Calculations on tetragonal rutile SnO₂ with PET-OMAD-S (machine-learned potential) yield a cell volume per atom of 12.2 Å3/atom. In the lab, it shows a volume of 11.92 Å³/atom (diffraction).
Calculations on Cd2HgSnS4 (Pmm2) (on the lattice of Cd2HgZnS4) with r2SCAN0+SOC yield a calculated minimum direct energy gap of 2.498 eV.
With MACE-MPA-0 (machine-learned potential), we obtain for cubic TaMo₇ (Im3̄m) a cell volume per atom of 16.0 Å3/atom.
Calculations on trigonal GaAl₅P₃As₃ (P3m1) with PET-OMAD-S (machine-learned potential) yield a lowest ω_opt(Γ) (< 0 if imaginary) of 42.46 cm^-1, a lattice thermal conductivity at room temperature, averaged over x, y and z of 29.70 W/(m·K), a κ_ph(300 K) perpendicular to the c axis of 34.23 W/(m·K), a κ_L,c(300 K) of 20.63 W/(m·K) and an isotopically pure lattice thermal conductivity κ_pure at room temperature, averaged over x, y and z of 29.89 W/(m·K).
With DFT-HSE06, we obtain for Rb2HOBr (P21/m) (+0.5% uniaxial strain along [001]) a calculated energy band gap of 4.98 eV.
With r2SCAN+D3(BJ)-ATM, we obtain for cubic Pd₇Al (Fm3̄m) a near-Fermi-level density of states (DOS, window half-width ≈ 0.2 eV) of 1.256 states/eV per atom.
With HSEsol, we obtain for orthorhombic W₄MoC₅ (Amm2) a cell volume per atom of 10.1 Å3/atom.
Calculations on orthorhombic Ag₃Al (Imm2) with DFT-PBEsol yield a near-Fermi-level density of states (DOS, window half-width ≈ 0.2 eV) of 0.273 states/eV per atom and an average Fermi velocity of 10.31 10⁵ m/s.
With SCAN, we obtain for monoclinic MoCu (P2₁/m) (remark: doubtful: it includes the strain energy of another functional's geometry) a formation enthalpy of 0.18 eV/atom.
With DFT-HSE06, we obtain for cubic Ti₂GaAl (Fm3̄m) (remark: without LO-TO splitting) an ω_max(Γ) of 302 cm^-1.
Calculations on monoclinic wolframite-type CuWO₄ with DFT-HSE06 (remark: not the ground state) yield a highest spin moment of any atom of 0.790 Bohr magnetons. Measurements on CuWO4 (P-1) find an ordered moment of 0.67 μB (for Cu).
Calculations on tetragonal Ti₂Mg (I4/mmm) with DFT-HSE06 yield a near-Fermi-level density of states (DOS, window half-width ≈ 0.2 eV) of 0.344 states/eV per atom and an average Fermi velocity of 3.488 10⁵ m/s.
With AM05+U, we obtain for rhombohedral HgZn₂S₃ (R3m) a cell volume per atom of 21.0 Å3/atom.
With DFT-r2SCAN, we obtain for orthorhombic CaMgAuAl (Cmc2₁) an a-axis lattice constant of 4.410 angstrom, a unit cell dimension b of 10.44 angstrom, a c-axis lattice parameter of 7.583 angstrom, a theoretical density of 5.485 g/cc and a mean nearest-neighbor separation of 2.744 angstrom.
With DFT-HSE06, we obtain for trigonal VW₃CN₃ (P3m1) a near-Fermi-level density of states (DOS, window half-width ≈ 0.2 eV) of 0.368 states/eV per atom.
With DFT-PBEsol, we obtain for rhombohedral Hg₂Zn₃S₂Te₃ (R3m) an incompressibility of 52 GPa.